DFT results

Formula; Space group; System; Functional; Remark; Result; experiment
La2ScAu; P4mm, #99; -; HSE06 hybrid DFT; doubtful: it relaxed to a cell whose proportions differ from the given one's by over 8%; volume 29.4 Å³ per atom; -
CoNi5Al2; I4/mmm, #139; -; optB88-vdW; -; net moment 0.31 μB per atom; -
BeSe; P4/nmm, #129; -1% [100] uniaxial strain; HISS; -; calculated smallest direct gap 3.885 eV; unstrained BeSe (zincblende, F-43m): smallest direct gap 5.5 eV (direct gap at zone centre)
CsNaPdH2; I4mm, #107; under biaxial strain of -0.75% in the (001) plane; r²SCAN+D3(BJ)-ATM; doubtful; "mean electronic relative permittivity 6.941; long-wavelength refractive index (mean over directions) 2.635"; -
LiNbOsSn; F-43m, #216; -; r2SCAN meta-GGA; -; energy of formation -0.39 eV per atom; -
Ga3Al2N4P; Cm, #8; (010)-plane biaxial strain: +2%, cell clamped out of plane; PET-OMat-S (machine-learned potential); -; lowest optical phonon at the zone centre (negative if imaginary) 109.9 cm⁻¹; -
Ti6N; P-31m, #162; (0001)-plane biaxial strain: +1.5%, cell clamped out of plane; GFN1-xTB (tight binding); -; lowest optical phonon at the zone centre (negative if imaginary) 162.6 cm⁻¹; -
VCu2; Immm; -; r2SCAN meta-GGA; -; "density 8.236 g/cm³; mean distance to the nearest neighbour 2.452 Å; lattice constant a 2.452 Å; lattice constant b 3.878 Å; lattice constant c 7.549 Å; mean distance from the Cu site to its 12 nearest neighbours 2.572 Å"; -
HgZn4Se4Te; Imm2, #44; -; HSE06 hybrid DFT; -; "lattice constant a 4.157 Å; lattice constant b 4.157 Å; lattice constant c 29.49 Å; density 5.903 g/cm³; mean distance to the nearest neighbour 2.519 Å; shortest distance from Zn to its first shell of neighbours 2.484 Å"; -
Si7C; I-42m, #121; -; GGA-PBEsol; -; "elastic constant C33 186.3 GPa; elastic constant C44 90.38 GPa; Poisson's ratio (Hill average) 0.232; Vickers hardness (empirical estimate) 11.23 GPa; longitudinal speed of sound in a polycrystal 9.163 km/s; transverse speed of sound in a polycrystal 5.414 km/s"; -
HfTi3Zn4; I4/mmm; -; r2SCAN meta-GGA; -; "density 7.621 g/cm³; mean distance to the nearest neighbour 2.780 Å; lattice constant a 5.852 Å; lattice constant c 7.426 Å; mean distance from Ti to its 12 nearest neighbours 2.829 Å; mean distance from Hf to its 12 nearest neighbours 2.829 Å"; -
ZrSi5C6; R3, #146; -; r2SCAN meta-GGA; -; energy of formation -0.25 eV per atom; -
Lu2PbBr2; R-3m, #166; -; HSE06+D3(BJ); -; calculated smallest direct gap 1.039 eV; -
In4Al3As2P5; R3m, #160; -; PET-OMat-S (machine-learned potential); -; "shear modulus (Hill average) 34.41 GPa; Young's modulus (Hill average) 87.42 GPa; elastic constant C11 114.7 GPa; elastic constant C12 40.54 GPa; elastic constant C13 33.12 GPa; elastic constant C33 128.0 GPa"; -
ZrNiGe; P4/nmm, #129; -; PET-OMat-S (machine-learned potential); -; volume 16.0 Å³ per atom; -
Pb3CdSnS5; R3m; +0.5% uniaxial strain along [0001]; PET-OMat-S (machine-learned potential); -; lowest optical phonon at the zone centre (negative if imaginary) 30.88 cm⁻¹; -
HgHfF6; R-3, #148; -; GGA-PBEsol; -; static permittivity 7.6; -
NbIr3; Pm-3m, #221; -; DFT-LDA; -; volume 14.3 Å³ per atom; volume 14.72 Å³/atom (diffraction)
CoFI; P2_1/m, #11; -; r2SCAN meta-GGA; doubtful: it includes the strain energy of another functional's geometry; energy of formation -1.24 eV per atom; -
Cd2Y; Fd-3m, #227; using the Mg2Y cell parameters; GGA-PBEsol; -; "density of states within about 0.2 eV of the Fermi level 1.060 states/eV per atom; Drude plasma energy (mean over directions) 3.875 eV; resistivity times mean free path, ρλ (mean over directions) 13.70 10⁻¹⁶ Ω m²"; -
Th4N4I3Br; I4mm, #107; -; EV93; -; "mean electronic relative permittivity 5.335; long-wavelength refractive index (mean over directions) 2.310; birefringence (extraordinary less ordinary index) -0.363"; -
K2SICl3Br2; Fmm2; -; GGA-PBEsol; -; volume 28.9 Å³ per atom; -
VSn2Se6; R-3; -; vdW-DF-cx; "not the ground state; doubtful"; density of states within about 0.2 eV of the Fermi level 0.573 states/eV per atom; -
KRbZnSe2; Ima2; -; r²SCAN0+SOC; -; volume 30.8 Å³ per atom; -